Calculated properties

We ran PET-MAD-S 1.6 (machine-learned potential) on Mg$_3$SnSe$_2$Te$_2$ (No. 160) (+2.4% biaxial strain in the (11-20) plane) and found that its volume is 25.8 Å³/atom. When ZrGeSiN₄ (Imma, orthorhombic) (+1% biaxial strain parallel to (001)) is calculated with MACE-MPA-0 (machine-learned potential), the energy relative to the unstrained cell is 2.063 meV/atom and the mean in-plane stress, positive in tension is 2.990 GPa. When In$_3$Al$_2$Sb$_3$As$_2$ (No. 8) (+1% biaxial strain in the (001) plane) is calculated with r²SCAN, the volume is 30.2 Å³/atom. When TiSn$_3$SSe$_7$ (No. 156) (-0.75% biaxial strain in the (0001) plane) is calculated with HSE06+D3, the theoretical smallest direct gap is 0.920 eV, the energy relative to the unstrained cell is 1.317 meV/atom and the mean in-plane stress, positive in tension is -1.063 GPa. When Hf2TiSSe5 (P3m1) (+1.5% biaxial strain in the (0001) plane) is calculated with HSE06+D3, the volume is 24.6 Å³/atom. When BaSrZr$_2$O$_6$ (No. 123) is calculated with GGA-PBEsol (remark: doubtful), the hole mass (harmonic mean over directions) is 1.228 m_e. When Sc4TaCd5 (P4/mmm) is calculated with optB88-vdW (remark: doubtful: it includes the strain energy of another functional's geometry), the energy of formation is -0.18 eV/atom. We ran AM05 on V$_2$Al (No. 140) and found that its net moment is 0.00 μB/atom. When TiCuNi$_3$Al (No. 38) is calculated with SOGGA, the energy of formation is -0.39 eV/atom. When XeC2O4F2 (C2/m) (-3% biaxial strain in the (100) plane) is calculated with rVV10, the lattice constant a is 6.484 Å, the lattice constant b is 9.736 Å, the lattice constant c is 4.670 Å, the density is 2.904 g/cm³, the mean distance to the nearest neighbour is 1.467 Å and the shortest distance from Xe to its first shell of neighbours is 2.057 Å. We ran r²SCAN on KAlTe$_2$ (No. 15) and found that its elastic Debye temperature is 138.8 K. We ran HSE on Sb7O5F11 (C2) (at 2.5 GPa) and found that its theoretical smallest direct gap is 4.896 eV. We ran HSE03 on SrMg5P4 (P-3m1) (+0.75% shear strain between [11-20] and [0001]) and found that its theoretical smallest direct gap is 2.467 eV. When Cu7Pb (I4/mmm) is calculated with HISS (remark: doubtful: it relaxed to a cell whose proportions differ from the given one's by over 8%; without LO-TO splitting), the top optical phonon is 210 cm-1. When FeCu$_2$Ga (No. 225) (at 6 GPa) is calculated with GGA-PBEsol, the density of states within about 0.2 eV of the Fermi level is 1.122 states/eV per atom, the mean Fermi velocity is 2.406 10⁵ m/s, the spin polarisation near the Fermi level is -73.26 %, the elastic constant C11 is 163.7 GPa, the elastic constant C12 is 185.7 GPa and the elastic constant C44 is 112.8 GPa. We ran GGA-PBEsol on VCu7 (Fm-3m) and found that its theoretical band gap is 0.00 eV. When Sn$_3$S$_4$Te$_2$ (No. 156) is calculated with rev-vdW-DF2, the density of states within about 0.2 eV of the Fermi level is 0.334 states/eV per atom. When SnO (Cmce) is calculated with LDA (remark: doubtful: it relaxed to a cell whose proportions differ from the given one's by over 8%), the mean electron mass is 0.23 m_e. We ran GGA-PBEsol on gamma-MoC (No. 187) (+1.8% shear strain between [0001] and [11-20]) and found that its density of states within about 0.2 eV of the Fermi level is 0.214 states/eV per atom, its mean Fermi velocity is 5.663 10⁵ m/s, its energy relative to the unstrained cell is 2.859 meV/atom and its shear stress is 5.001 GPa. When Sn5STe4 (R-3m) (+1% biaxial strain in the (10-10) plane) is calculated with SevenNet-0 (machine-learned potential), the volume is 31.4 Å³/atom. When CeAuOS (No. 67) is calculated with PET-OMat-S (machine-learned potential), the volume is 18.8 Å³/atom. We ran r²SCAN on P$_2$O$_2$Se (No. 139) and found that its volume is 12.6 Å³/atom. When C$_2$H$_8$INOGe (No. 2) (at 4.5 GPa) is calculated with HSE06+D3, the theoretical band gap is 4.05 eV. When ZrSi$_2$ (No. 63) (at 20 GPa) is calculated with GGA-PBEsol, the volume is 14.5 Å³/atom. As measured, ZrSi2 (Cmcm) at ambient pressure has a volume of 16.71 Å³/atom (diffraction). We ran PET-MAD-S 1.6 (machine-learned potential) on Cd$_2$Pb$_2$Sb$_3$P (No. 5) and found that its energy of formation is 0.02 eV/atom. We ran HSE on NbIr2 (Cmcm) (on the lattice of CrIr2) and found that its theoretical band gap is 0.00 eV. We ran TM on Sr6In2O (Fm-3m) and found that its volume is 33.2 Å³/atom. We ran r²SCAN on Pd$_5$Mg (No. 189) and found that its volume is 15.1 Å³/atom. When Ag$_3$BiSe$_4$ (No. 121) is calculated with vdW-DF-cx, the volume is 28.1 Å³/atom. When SiS2-type BeI$_2$ is calculated with LDA+SOC, the mean electron mass is 0.89 m_e. When Sc$_2$Mn$_2$Ga$_2$C (No. 12) (at 20 GPa) is calculated with r2SCAN-L, the volume is 12.9 Å³/atom. We ran GGA-PBEsol on Sr2CPNIBr (Pm) (on the lattice of Ba2CPNIBr) and found that its mean electron mass is 0.51 m_e.